{"compound": "B2 TiAu", "system": "external pressure of 7.5 GPa", "method": "PBEsol+DMFT", "calculated band gap Eg [eV]": 0.0}
{"compound": "LaCuOTe (lanthanum copper oxytelluride)", "space_group": "P4/nmm", "method": "SCAN+rVV10", "calculated band gap Eg [eV]": 1.4, "expt.": "band gap 2.31 eV (P4/nmm, 298 K, bulk)"}
{"compound": "Ag6GeSO8", "space_group": "I4_1/amd", "system": "[100], [001] shear strain component = +4.5%", "method": "SCAN+rVV10", "E_strain [meV atom⁻¹]": 2.509, "shear stress τ [GPa]": 1.377}
{"compound": "LaCmBr3Cl3", "space_group": "P-6", "system": "-1.5% uniaxial strain along [11-20]", "method": "r2SCAN50", "magnetization M [μB per atom]": 0.9}
{"compound": "PdPtNi4B2", "space_group": "Amm2", "method": "r2SCAN meta-GGA", "unit-cell parameter a [Å]": 6.779, "b [Å]": 2.946, "lattice parameter c [Å]": 8.281, "volumetric mass density [g cm⁻³]": 11.20, "mean distance to the closest neighbouring atom [Å]": 2.087, "distance from nickel to the closest atom in its first coordination shell [Å]": 2.029}
{"compound": "hexagonal-diamond germanium", "space_group": "P6_3/mmc", "method": "r2SCAN meta-GGA", "unit-cell parameter a [Å]": 3.995, "lattice parameter c [Å]": 6.597, "volumetric mass density [g cm⁻³]": 5.289, "mean distance to the closest neighbouring atom [Å]": 2.452, "distance from germanium to the closest atom in its first coordination shell [Å]": 2.452, "first-shell Ge bond distance (max.) [Å]": 2.468, "expt.": "Ge (P63/mmc): a = 3.986, c = 6.577 Å (nanostructure, synchrotron X-ray diffraction); Ge (diamond, Fd-3m): density 5.36 g/cm³ (293 K)"}
{"compound": "TaTe3Se", "space_group": "Ama2", "method": "SevenNet-l3i5 (machine-learned potential)", "remark": "without LO-TO splitting", "highest Γ-point phonon frequency [cm⁻¹]": 175}
{"compound": "GaBN2", "space_group": "Aem2", "method": "r2SCAN+rVV10", "atomic volume [Å3/atom]": 11}
{"compound": "intermetallic Ir7Ag", "space_group": "Fm-3m", "method": "r2SCAN+rVV10", "density of states within about 0.2 eV of the Fermi energy [states/eV per atom]": 1.222}
{"compound": "Ba2SOCl2", "space_group": "C2", "method": "HSE06+D3", "remark": "doubtful", "hole eff. mass (directional harmonic avg.) [m_0]": 2.886}
{"compound": "NbSnSe4 (niobium tin selenide)", "system": "nanosheet, biaxial strain ε∥ = +2%", "method": "r2SCAN+SOC", "vacuum work function [eV]": 5.6}
{"compound": "YAuZn", "space_group": "Pnma", "method": "GGA-PBEsol", "atomic volume [Å3/atom]": 20}
{"compound": "SrPbCr2O8", "space_group": "I-4m2", "method": "GGA-PBEsol", "atomic volume [Å3/atom]": 15}
{"compound": "KAuH3 (potassium gold hydride)", "space_group": "I4/mmm", "method": "MS1", "heat of formation [eV/atom]": -0.2}
{"compound": "3R-TaS2", "space_group": "R3m", "method": "BEEF-vdW", "density of states within about 0.2 eV of the Fermi energy [states/eV per atom]": 0.809, "average band velocity magnitude at EF [10⁵ m/s]": 2.465}
{"compound": "intermetallic Ga5Sn3", "space_group": "P4/mmm", "method": "HSE06 hybrid DFT", "remark": "doubtful: it relaxed to a cell whose proportions differ from the given one's by over 8%", "density of states within about 0.2 eV of the Fermi energy [states/eV per atom]": 0.376}